First-principles data

compound & symmetry & functional & result & experimental value \\
\hline
Sc$_3$IF$_8$ & I4mm, no. 107 & r2SCAN & net magnetization 0.00 μ_B/atom & - \\
La$_3$MgS$_4$ & Pm$\bar{3}$m, no. 221 & r²SCAN+rVV10 & net magnetization 0.00 μ_B/atom & - \\
CaPb$_2$S$_3$ & P$\bar{3}$m1, no. 164 & HSE06 & computed smallest direct band-gap energy E$_g$,dir 1.69 eV; bandgap calculated with spin–orbit coupling (SOC) 1.22 eV & - \\
lithium tungstate(IV) & - & r2SCAN & formation energy from the elements -2.40 eV/atom & Li2WO4 (R-3): formation enthalpy -1603 kJ/mol, or -2.373 eV/atom \\
Li$_2$MgSn$_2$ & I4/mmm, no. 139 & PBE & computed energy band gap 0.00 eV & - \\
B1 scandium antimonide & - & r2SCAN & formation energy from the elements -1.12 eV/atom & formation enthalpy -224 kJ/mol (298 K, direct synthesis calorimetry) \\
Na$_2$BeSb & R$\bar{3}$m, no. 166 & r2SCAN & formation energy from the elements -0.10 eV/atom & - \\
Mg2GePCl5 & P3m1 & r²SCAN+rVV10 & computed energy band gap 2.29 eV & - \\